DFT results

MACE-MPA-0 (machine-learned potential) gives rhombohedral TiYO3 [R-3c, rhombohedral] a V/N of 12 Å3/atom. Experiment gives TiYO3 (Pnma) a volume of 11.47 Å³/atom (127 K, diffraction).

DFT (PBEsol) gives beta-copper monochloride (under biaxial strain of +1.5% in the (0001) plane) an ε_⊥ (normal to the (0001) plane) of -1.657 %.

AM05 predicts that Mg2Zn3O5 [Imm2] has an E_f of -1.9 eV/atom.

DFT (PBEsol) predicts that InAlSn2O6 [R3] (-1% biaxial strain in the (0001) plane) has a hole effective mass m_h* harmonically averaged over directions of 2.315 mₑ, a strain energy per atom of 2.262 meV atom⁻¹ and a mean in-plane stress (negative in compression) of -2.708 GPa.

r2SCAN meta-GGA predicts that NbMoSe3Te [P3m1] (+1.6% biaxial strain in the (0001) plane, other dimensions held) has an electronic DOS in a window of about ±0.2 eV centered on the Fermi energy of 0.534 states/eV per atom.

WC gives cubic PbSnBa2O6 [Fm-3m, cubic] (remark: doubtful: it includes the strain energy of another functional's geometry) an E_f of -2.0 eV/atom.

DFT (PBEsol) predicts that monoclinic SnSi3O8 [P2/m, monoclinic] ([010]–[100] shear strain: +3.6%) has a mean nearest-neighbour distance of 1.806 Å, a shortest bond length from Sn to its first coordination sphere of 1.977 Å and a longest Sn–neighbour distance in the first coordination sphere of 2.078 Å.

DFT (PBE) gives Ba2LaCu3O7 [Pmmm] (+3% biaxial strain in the (001) plane, other dimensions held) a calculated bandgap of 0.0 eV.

PBE+D3(BJ) predicts that W3MoS3Se5 [P3m1] (-3.6% biaxial strain in the (0001) plane, other dimensions held) has a strain energy per atom of 43.64 meV atom⁻¹ and a mean in-plane stress (negative in compression) of -10.95 GPa.

PET-OMAD-S+D3(BJ) (machine-learned potential) predicts that ScInN2 [R-3m] has an E_f of -1.1 eV/atom.

LAK gives monoclinic SnAg2Au3 [C2/m, monoclinic] (remark: doubtful) an electronic DOS in a window of about ±0.2 eV centered on the Fermi energy of 0.230 states/eV per atom.

r2SCAN meta-GGA gives hexagonal manganese monoselenide [P6_3/mmc, hexagonal] (16 GPa) (remark: not the ground state; doubtful: it relaxed to a cell whose proportions differ from the given one's by over 8%) a lowest zone-center optical phonon frequency (negative if imaginary) of 162.5 cm⁻¹.

DFT (PBEsol) gives trigonal CsSbP2O8 [P-3, trigonal] (uniaxial strain ε = -1.6% along [0001]) a calculated bandgap of 3.1 eV.

DFT (PBE) predicts that tetragonal AgYOS [I-4m2, tetragonal] (4 GPa) has a lowest zone-center optical phonon frequency (negative if imaginary) of -240.4 cm⁻¹.

r2SCAN meta-GGA predicts that tetragonal WO2Cl [P4/mmm, tetragonal] (under biaxial strain of +0.8% in the (001) plane) has a ⟨v_F⟩ of 6.547 10⁵ m/s.

DFT (PBE) gives rhombohedral HfTiCN [R3m, rhombohedral] (uniaxial strain ε = +0.5% along [11-20]) an electronic DOS in a window of about ±0.2 eV centered on the Fermi energy of 0.312 states/eV per atom, a ⟨v_F⟩ of 6.409 10⁵ m/s, a strain energy per atom of 0.363 meV atom⁻¹ and a tension-positive uniaxial stress of 2.173 GPa.